Computed values

[MACE-MPA-0 (machine-learned potential)] rhombohedral Sc₂LaAlO₆ (space group R3, No. 146): shear modulus (Hill average) = 61.21 GPa, Young's modulus (Hill average) = 161.3 GPa, elastic constant C11 = 268.9 GPa, elastic constant C12 = 128.3 GPa, elastic constant C13 = 87.00 GPa, elastic constant C33 = 208.0 GPa
[DFT (r2SCAN)] Zn2GeSiN4 (space group P21): calculated band gap = 3.18 eV
[MACE-MPA-0 (machine-learned potential)] orthorhombic Ti₃Hf₂C₂N₃ (space group Imm2, No. 44), +2% biaxial strain in the (001) plane: volume = 11.0 Å³/atom
[MACE-MPA-0 (machine-learned potential)] ZrTaC2 (space group P2/m): volume = 12.0 Å³/atom
[SevenNet-0 (machine-learned potential)] SnSi3Ge4 (space group I-42m) (remark: without LO-TO splitting): highest zone-center phonon frequency = 335 cm-1
[WC] hexagonal SiC (silicon carbide) (space group P6₃/mmc, No. 194) (remark: doubtful: it includes the strain energy of another functional's geometry): energy relative to the P3m1 structure = 745.0 meV/atom
[PBE+D3] BN (boron nitride), sheet: calculated smallest direct gap = 4.668 eV
[PBE+D3(BJ)] hexagonal WSeTe (space group P6₃mc, No. 186), -0.75% biaxial strain in the (0001) plane: strain normal to the (0001) plane = 0.310 %
[DFT (PBE)] hexagonal Sc₂SeTe₂ (space group P6̄m2, No. 187), -2% biaxial strain in the (0001) plane: volume = 29.8 Å³/atom
[SevenNet-0 (machine-learned potential)] orthorhombic KAuS (space group Cmcm, No. 63), -1.6% uniaxial strain along [001] (remark: doubtful: it relaxed to a cell whose proportions differ from the given one's by over 8%): volume = 29.9 Å³/atom; vs measured: unstrained KAuS (Cmcm): volume 26.89 Å³/atom (diffraction)
[revPBE] AuInSn (space group P3m1): density of states within about 0.2 eV of the Fermi level = 0.420 states/eV per atom, mean Fermi velocity = 10.46 10⁵ m/s
[DFT (PBEsol)] tetragonal ordered EuCd₀.₅Zn₀.₅ (space group P4/mmm, No. 123): volume = 26.0 Å³/atom
[DFT (PBE)] TiNbC (space group P3m1), -1% biaxial strain in the (0001) plane: density of states within about 0.2 eV of the Fermi level = 0.983 states/eV per atom, mean Fermi velocity = 2.547 10⁵ m/s, energy relative to the unstrained cell = 3.682 meV/atom, mean in-plane stress, positive in tension = -4.449 GPa
[DFT (PBE)] orthorhombic NaY₂Zn₈In (space group Pmm2, No. 25), +0.8% uniaxial strain along [001]: longest distance from Zn to its first shell of neighbours = 3.248 Å, mean transverse strain = -0.251 %
[MACE-MPA-0 (machine-learned potential)] antiperovskite Ca₃PbO: shear modulus (Hill average) = 40.10 GPa, Young's modulus (Hill average) = 96.24 GPa, elastic constant C11 = 94.77 GPa, elastic constant C12 = 32.85 GPa, elastic constant C44 = 47.67 GPa, Poisson's ratio (Hill average) = 0.200
[PET-OMAD-S (machine-learned potential)] monoclinic ordered Ga₀.₈₇₅Al₀.₁₂₅P₀.₃₇₅As₀.₆₂₅ (space group Cm, No. 8), -3% uniaxial strain along [001]: volume = 21.4 Å³/atom
[DFT (PBEsol)] Ag5Cl3I2 (space group Immm): mean electron effective mass = 0.20 m_e
[DFT-LDA] La₂O₂Bi₂Se₃S, sheet: calculated smallest direct gap = 0.673 eV
[MACE-MPA-0 (machine-learned potential)] orthorhombic ZrVMn (space group Imma, No. 74): formation energy = -0.21 eV/atom
[DFT-LDA] Mo4GaSe8 (space group F-43m): net magnetic moment = 0.00 μB/atom
[DFT (PBE)] orthorhombic VCo₂NiSi₂ (space group Pmn2₁, No. 31), at 2 GPa: density of states within about 0.4 eV of the Fermi level = 0.979 states/eV per atom
[DFT (r2SCAN)] monoclinic Zn₂Cd₃Sn₃O₈ (space group C2, No. 5): mean distance from the Zn site to its 4 nearest neighbours = 2.023 Å
[DFT (PBE)] orthorhombic TiWO₄ (space group Cmmm, No. 65): volume = 11.0 Å³/atom
[DFT-LDA] ZrTi3Si8 (space group Amm2), -0.8% uniaxial strain along [010]: density of states within about 0.4 eV of the Fermi level = 0.294 states/eV per atom